WZ AlAs(10-10) slab, 3.5 Å thin film
functional: HSE06@PBE
IP: 6.12 eV
observed: AlAs (F-43m): ionisation energy = 6 eV

HfSSe in #12, two-dimensional (2D) nanosheet, 3 layers thick
functional: rev-vdW-DF2
IP: 6.04 eV

CaTa2O6 in P42/mnm, (100) surface, 9.8 Å film
functional: DFT-PBE
IP: 7.53 eV

BaAl$_2$P$_2$(11-20) slab in #194, 6.0 Å thin film
functional: BLYP
IP: 2.55 eV

Na2S, (111) film, about 11 Å thick, with Ag for the outermost Na
functional: PBE+D3(BJ)
IP: 5.32 eV

KRbAu$_2$(110) slab in #225, 14.5 Å thin film
functional: r2SCAN+rVV10
IP: 3.61 eV

BaMgC$_2$O$_6$(11-20) slab in #166, 5.1 Å thin film
functional: DFT-PBE
IP: 6.36 eV

Pt$_4$SeS$_7$, point defect Vac$_{\mathrm{S}}^{0}$ (site 3 of 3) in a sheet, 36-atom simulation cell
functional: DFT-PBE
remark: doubtful
IP: 5.87 eV

Au$_2$O$_3$(010) slab in #43, 6.5 Å thin film
functional: DFT-PBE
IP: 6.56 eV

SnGeO$_4$(010) slab in #65, 6.6 Å thin film
functional: DFT-PBE
IP: 7.66 eV

HfZrO$_4$(010) slab in #11, 3.6 Å thin film
functional: DFT-PBEsol
IP: 6.13 eV

In$_3$GaAs$_4$(010) slab in #8, 6.3 Å thin film
functional: DFT-PBEsol
IP: 4.94 eV

diamond cubic Si in Fd-3m, (001) surface, 6.8 Å film, hydrogen-capped
functional: DFT-PBE
IP: 5.31 eV

ZnTe(110) slab, 6.4 Å thin film
functional: DFT (LDA)
IP: 5.33 eV
observed: ionisation energy = 5.76 eV ((110) face)

Sn3S2Se4, sheet
functional: DFT-HSE06
IP: 6.67 eV

InAlN2 in P3m1, (11-20) surface, 8.3 Å film
functional: PBEsol+D3
IP: 5.23 eV

CdZnSe$_2$(010) slab in #8, 8.3 Å thin film
functional: DFT-HSE06
IP: 6.39 eV

InGaSeTe in P3m1, sheet, 2 layers
functional: DFT (LDA)
IP: 5.16 eV

wurtzite HgS(10-10) slab, 3.6 Å thin film
functional: DFT-r2SCAN
IP: 5.58 eV
observed: HgS (phase not stated): ionisation energy = 5.9 eV (photoelectric threshold)

TiZrSnS$_6$, two-dimensional (2D) nanosheet
functional: DFT-HSE06
IP: 6.89 eV

In$_2$SeS in #156, two-dimensional (2D) nanosheet, 3 layers thick
functional: HSE06@PBE
remark: doubtful
IP: 6.22 eV

GaN(10-10) slab, 11.2 Å thin film
functional: SCAN
IP: 5.93 eV
observed: GaN (P63mc): ionisation energy = 7.5 eV (p-type; sum of electron affinity and band gap)

Zn$_2$SSe(11-20) slab in #156, 5.9 Å thin film
functional: HSE06@PBE
IP: 6.80 eV

Ta2O5 in Pmmn, (010) surface, 19.7 Å film
functional: DFT-PBE
IP: 5.61 eV